DFT results

Q: What does DFT-PBEsol give for AgNO₃ (#167) (remark: without LO-TO splitting)?
A: The highest optical phonon frequency at Γ is 1307 cm-1.

Q: What does DFT-PBEsol give for cubic Li₂S (remark: without LO-TO splitting)?
A: The highest optical phonon frequency at Γ is 388 cm-1.
In experiments on it, the highest zone-centre phonon is 373 cm⁻¹ (powder, Raman spectroscopy).

Q: What does PET-OMAD-S (machine-learned potential) give for rock-salt BaTe (Fm-3m) (remark: without LO-TO splitting)?
A: The highest optical phonon frequency at Γ is 96 cm-1.

Q: What does DFT-PBEsol give for B1 CaO (+0.8% axial strain in the [111] direction) (remark: without LO-TO splitting)?
A: The highest optical phonon frequency at Γ is 274 cm-1.
As measured, unstrained CaO (Fm-3m) has a highest zone-centre phonon of 295 cm⁻¹ (infrared dielectric response).

Task: estimate the MACE-MPA-0 (machine-learned potential) result for GaSc₂N₃ (#71) (remark: without LO-TO splitting).
Answer: highest optical phonon frequency at Γ 572 cm-1

Q: What does PET-OMat-S (machine-learned potential) give for MoWN (#160) (remark: without LO-TO splitting)?
A: The highest optical phonon frequency at Γ is 578 cm-1.

Q: What does DFT-PBEsol give for RuCoNiAl3 (P4mm) (remark: without LO-TO splitting)?
A: The highest optical phonon frequency at Γ is 393 cm-1.

Q: What does DFT-PBEsol give for NbRuRhAl (P4mm) (remark: without LO-TO splitting)?
A: The highest optical phonon frequency at Γ is 346 cm-1.

Q: What does SevenNet-0 (machine-learned potential) give for Ti₂CuAg (#156) (remark: without LO-TO splitting)?
A: The highest optical phonon frequency at Γ is 239 cm-1.

Q: What does DFT-PBEsol give for wurtzite MgTe (remark: without LO-TO splitting)?
A: The highest optical phonon frequency at Γ is 261 cm-1.

Task: estimate the DFT-PBEsol result for α′-Ag3In (Pm-3m) (-1.5% biaxial strain in the (001) plane) (remark: without LO-TO splitting).
Answer: highest optical phonon frequency at Γ 160 cm-1

Task: estimate the DFT-PBEsol result for SnAgAuPd₂ (#156) (remark: without LO-TO splitting).
Answer: highest optical phonon frequency at Γ 201 cm-1